Na₂Zn₃Al in R3̄m was studied in r²SCAN, where its mean screening shift of Al 2p3/2 equals -0.17 eV.
Within r²SCAN, MgAl₂Te₄ in I4̄ is found to have a lattice thermal conductivity along a at 300 K by the Boltzmann equation in r2SCAN of 4.92 W/(m K), a lattice thermal conductivity along b at 300 K by the Boltzmann equation in r2SCAN of 4.92 W/(m K), a lattice thermal conductivity along c at 300 K by the Boltzmann equation in r2SCAN of 6.53 W/(m K), a free path beyond which half of the heat is carried at 300 K by the Boltzmann equation in r2SCAN of 82.2 nm, a mean lattice thermal conductivity with one isotope of each element at 300 K by the Boltzmann equation in r2SCAN of 5.64 W/(m K) and a share of the heat-carrying phonons' scattering that is by four-phonon collisions at 300 K by the Boltzmann equation in r2SCAN of 8.8 %.
Within r²SCAN+D4, Ge2As2Te5 in P-3m1 is found to have a formation energy of 0.00 eV per atom.
Within HSE, CaAsP2 in P-1 is found to have a density of 3.47 g/cm³ and an energy above competing phases of 39 meV/atom.
Sc₂Hf₃N₄ in P3̄m1 was studied in r²SCAN, where its density equals 9.84 g/cm³, its energy above competing phases equals 11 meV/atom, its cohesive energy equals 7.03 eV/atom and its states at Fermi level equals 0.34 per eV per atom.
Within r²SCAN+rVV10, Ga₄GeAs₂Te in I4̄2m is found to have a density of 5.38 g/cm³, an energy above competing phases of 15 meV/atom and a cohesive energy of 3.42 eV/atom.
Within r²SCAN+rVV10, Ga2Ge2O7 in C2/c is found to have a density of 5.05 g/cm³, an energy above competing phases of 60 meV/atom and a cohesive energy of 5.06 eV/atom.
BaLa₂O₄ in Fd3̄m was studied in Boltzmann equation in r²SCAN, where its share of the lattice thermal conductivity that is tunnelling between modes at 600 K by the Boltzmann equation in r2SCAN equals 12.58 %, its ratio of the best direction's lattice thermal conductivity to the worst's at 600 K by the Boltzmann equation in r2SCAN equals 1.00, its lattice thermal conductivity in its worst direction at 600 K by the Boltzmann equation in r2SCAN equals 3.50 W/(m K), its mean width of the phonons, as a share of their frequency, at 600 K by the Boltzmann equation in r2SCAN equals 6.56 % and its mean lattice thermal conductivity in r2SCAN at 600 K equals 3.5 W/(m K).
The (150) surface plane of CeRh₂Si in Cmcm was studied in r²SCAN, where its surface energy equals 1.50 J/m².
Within r²SCAN, Ca₂V₂O₇ (calcium pyrovanadate) in P1̄ is found to have a net magnetic moment of 0.00 μB per atom.
Within r²SCAN+rVV10, BaS₃ (barium trisulfide) in P4̄2₁m is found to have a volume of 24.6 Å³ per atom. In experiments on BaS3 (P21212), the volume is 24.16 Å³/atom (diffraction).
Within HSE, chalcopyrite magnesium silicon arsenide in I4̄2d is found to have a lattice thermal conductivity along a at 300 K by the Boltzmann equation in HSE06 of 19.98 W/(m K), a lattice thermal conductivity along b at 300 K by the Boltzmann equation in HSE06 of 19.98 W/(m K), a lattice thermal conductivity along c at 300 K by the Boltzmann equation in HSE06 of 19.94 W/(m K), a free path beyond which half of the heat is carried at 300 K by the Boltzmann equation in HSE06 of 228.5 nm, a mean lattice thermal conductivity with one isotope of each element at 300 K by the Boltzmann equation in HSE06 of 20.20 W/(m K) and a share of the heat-carrying phonons' scattering that is by four-phonon collisions at 300 K by the Boltzmann equation in HSE06 of 11.0 %.
Li₂SrGeO₄ (lithium strontium germanate) in I4̄2m was studied in r²SCAN, where its lattice thermal conductivity in its best direction at 300 K by the Boltzmann equation in r2SCAN equals 5.77 W/(m K).
Within r²SCAN+rVV10, AgCuSnTe3 in Cc is found to have a density of 6.11 g/cm³, an energy above competing phases of 34 meV/atom and a cohesive energy of 3.18 eV/atom.
Ag₂ZnGeTe₄ in I4̄ was studied in r²SCANh, where its formation energy equals -0.26 eV per atom.
Within r²SCAN, the (10-10) surface of Mg5CdS6 in P31m is found to have a surface energy of 0.60 J/m².
Within r²SCAN, MnCr₂Se₂S₂ in F4̄3m is found to have a density of 4.53 g/cm³, an energy above competing phases of 11 meV/atom and a cohesive energy of 4.02 eV/atom.
Within strained cells' stresses (r²SCAN), pyrite-type CdS2 in Pa-3 (temperature: 900, bands: hse06, carriers: electrons, doping: 19) is found to have a longitudinal modulus, as AMSET was given it of 102 GPa.
Within r²SCAN+rVV10, BaMgBiF in P4/nmm is found to have a density of 6.12 g/cm³, an energy above competing phases of -26 meV/atom and a cohesive energy of 3.99 eV/atom.
Within AMSET without the carriers' screening of phonons (r²SCAN's bands fitted to HSE06's, with spin-orbit coupling), Ag₂BeGeSe₄ in I4̄ is found to have a share of polar phonons in the pure crystal's scattering of electrons at 600 K of 92 %, a ratio of the best axis's peak power factor with electrons at 600 K by AMSET to the worst axis's at that doping of 1.4, a peak power factor with electrons at 600 K by AMSET along the best axis of 6.0 μW/(cm K²), a conductivity with 10¹⁹ electrons per cm³ at 600 K by AMSET of 177 S/cm and a mobility with 10¹⁹ electrons per cm³ at 600 K by AMSET of 111 cm²/(V s).
Within r²SCAN, KZr4Se8 in R-3m is found to have a volume of 31.5 Å³ per atom.
Within r²SCAN, Gd₂HfO₅ in Cmcm (remark: without scattering by spins) is found to have a lattice thermal conductivity along a at 300 K by the Boltzmann equation in r2SCAN of 9.74 W/(m K), a lattice thermal conductivity along b at 300 K by the Boltzmann equation in r2SCAN of 6.55 W/(m K), a lattice thermal conductivity along c at 300 K by the Boltzmann equation in r2SCAN of 11.17 W/(m K), a mean lattice thermal conductivity with one isotope of each element at 300 K by the Boltzmann equation in r2SCAN of 9.19 W/(m K) and a lattice thermal conductivity in its best direction at 300 K by the Boltzmann equation in r2SCAN of 11.17 W/(m K).
Within r²SCAN, the (0001) surface plane of InNbS₂ in P6̄m2 is found to have a work function of 3.71 eV.
Within r²SCAN+rVV10, Au3Tl2Te2 in I213 is found to have a formation energy of -0.15 eV per atom.
The (21-30) surface of YCo4B in P6/mmm was studied in r²SCAN, where its surface energy equals 2.22 J/m².
Nb₂VRu₅B₂ in P4/mbm was studied in r²SCAN, where its net magnetic moment equals 0.00 μB per atom.
Within r²SCAN, the (010) surface plane of HfTi₂Sn in Cmcm is found to have a work function of 4.38 eV.
In₃Se₂ in R3̄m was studied in Meep, on r²SCAN+rVV10, where its contrast of the mask's dense lines equals 94.4 % and its mask's difference in best focus between two pitches equals 11.1 nm.
Tl₂MgSnTe₄ in I4̄2m (gap: HSE06, wavelength: 589, thickness: 500) was studied in HSE06 (with r²SCAN's spin-orbit coupling added), where its calculated band gap with spin-orbit coupling equals 0.82 eV and its calculated excess of the least direct gap over the band gap with spin-orbit coupling equals 0.02 eV.
NbMoC in Fdd2 was studied in r²SCAN, where its calculated band gap equals 0.00 eV.
Pt₃Ag₂ in R3̄m was studied in r²SCAN+rVV10, where its volume equals 15.6 Å³ per atom.
Within r²SCAN with the gap of HSE06, with independent particles, ZrMo2O8 in Pmn21 is found to have a highest principal long-wave refractive index of 1.92 and an energy of the single oscillator that stands for its dispersion of 8.0 eV.